Computed values

According to LAK, rhombohedral Na₃Li(SO₄)₂·6H₂O [R3c, no. 161] has a formation energy of -1.49 eV per atom.

At the r2SCANh level, hexagonal yttrium manganite [P6₃cm, no. 185] shows a lattice constant a of 6.114 Å and a lattice constant c of 11.407 Å. Experimentally, it has a = 6.148, c = 11.443 Å (diffraction).

At the PBE level, β-gallium oxide [C2/m, no. 12] shows an electronic permittivity of 4.22. In experiments on Ga2O3 (C2/m), the electronic permittivity is 3.57 (β).

According to PET-OMat (a learned potential that was trained on PBE), at its own relaxed structure and not DFT's, L12 ThRh₃ has a volume of 17.6 Å³ per atom. Measurements on ThRh3 (Pm-3m) find a volume of 17.82 Å³/atom (diffraction).

According to revTPSS, spinel zinc chromite has a formation energy of -1.91 eV per atom. As measured, it has a formation enthalpy of -1548.1 kJ/mol (298 K).

At the HSEsol, Reuss's bound, as under hydrostatic pressure level, NiCr2O4 [Fd-3m] shows a bulk modulus of 196 GPa. Experimentally, NiCr2O4 (I41/amd) has a bulk modulus of 183 GPa (powder, 300 K, synchrotron XRD in helium-loaded diamond-anvil cell).

At the PBEsol level, tetragonal OsAl₂ [I4/mmm, no. 139] shows a lattice constant c of 8.301 Å. As measured, OsAl2 (I4/mmm) has a = 3.162, c = 8.302 Å (MoSi2 type).

According to rev-vdW-DF2, rock salt calcium telluride has a bulk modulus of 39 GPa. As measured, it has a bulk modulus of 42 GPa (powder).

According to PBEsol, monoclinic Pb₂VO₂(SeO₃)₂Cl [P2₁, no. 4] has a formation energy of -1.39 eV per atom.

At the r2SCAN+D4 level, CuAs2O4 [P42/mbc] shows an isotropic shear modulus of 17.6 GPa, an isotropic Young's modulus of 46.2 GPa, an isotropic Poisson's ratio of 0.315, an elastic constant C11 of 42.4 GPa, an elastic constant C12 of 35.8 GPa and an elastic constant C13 of 21.8 GPa.

According to RPBE, empressite (AgTe) (remark: it relaxed far from the starting structure) has a formation energy of -0.05 eV per atom.

At the r2SCANh level, karrooite (MgTi2O5) [Cmcm] shows an elastic constant C33 of 279 GPa, an elastic constant C44 of 85.5 GPa and an elastic constant C66 of 57.2 GPa.

According to PBE, alpha-TiPt has a lattice constant a of 4.633 Å, a lattice constant b of 2.775 Å and a lattice constant c of 4.880 Å. Measurements on it find a = 4.55 Å (powder, X-ray diffraction, on the paper's own axes).

According to DD-RSH-CAM, orthorhombic Ba₂YGaTe₅ [Cmc2₁, no. 36] (on the r2SCAN+rVV10 structure) has a calculated least direct gap of 1.35 eV. In experiments on Ba2YGaTe5 (Cmc21), the band gap is 1.08 eV (powder, diffuse reflectance).

At the HSE06 level, B2 CoAl [Pm-3m] shows a bulk modulus of 117 GPa. When it is measured, the bulk modulus is 162 GPa.

At the vdW-DF-cx level, CsCl-type TmAu [Pm-3m, no. 221] shows a lattice constant a of 3.501 Å. In the lab, TmAu (Pm-3m) shows a = 3.516 Å (diffraction).